Compound; Symmetry; Case; Functional; Volume per atom [A^3/atom]; expt.
triclinic MoO7ScV; P-1; -; r2SCAN+rVV10; 15; -
cubic GeV; P2_13; -; r2SCAN; 14; -
orthorhombic BaGa3La5; Pnma; -; r2SCAN; 31; -
hexagonal AsLiMoS; P6_3mc; -; r2SCAN+rVV10; 16; -
monoclinic Ir2O6Sb3; P2_1/c; no spin; r2SCAN+rVV10; 13; -
monoclinic GaN3Zn3; P2_1/c; -; r2SCAN; 12; -
monoclinic In2MoO6; C2/c; -; r2SCAN+rVV10; 12; -
orthorhombic Ge2Mn2TiZr; Pmc2_1; -; r2SCAN; 16; -
orthorhombic FeInO5Pt; Pbam; -; r2SCAN+U; 11; -
FeScSb2O6; P-1; -; r2SCAN+U+rVV10; 14; -
PbZnO3; R-3; -; r2SCAN; 12; -
trigonal Ge3MoP5; P-3m1; -; r2SCAN+rVV10; 20; -
monoclinic N4Ti2Zr; C2/m; -; r2SCAN; 10; -
tetragonal Ba2C2Os; I4/mmm; -; r2SCAN; 29; -
trigonal Cu2FeLu3O7; P3m1; -; r2SCAN+U; 14; -
orthorhombic GdHfLiO4; Pnnm; -; r2SCAN; 13; -
CeRe4Al2; Cmmm; -; r2SCAN; 18; -
monoclinic CrO7RuSb; P2/c; -; r2SCAN+U+rVV10; 10; -
KNa2LiGe2Si2; Pnma; -; r2SCAN; 25; -
Be3Sb2P4; P21/m; -; r2SCAN+rVV10; 20; -
ZrAs2Se5; P-1; -; r2SCAN+rVV10; 27; -
triclinic Cu2Ni3S4; P-1; -; r2SCAN+rVV10; 15; -
tetragonal indium vanadate; I4_1/a; -; r2SCAN; 11; InVO4 (Cmcm): volume 13.53 Å³/atom (diffraction)
monoclinic Co2Li3N6YZr2; Cm; -; r2SCAN; 11; -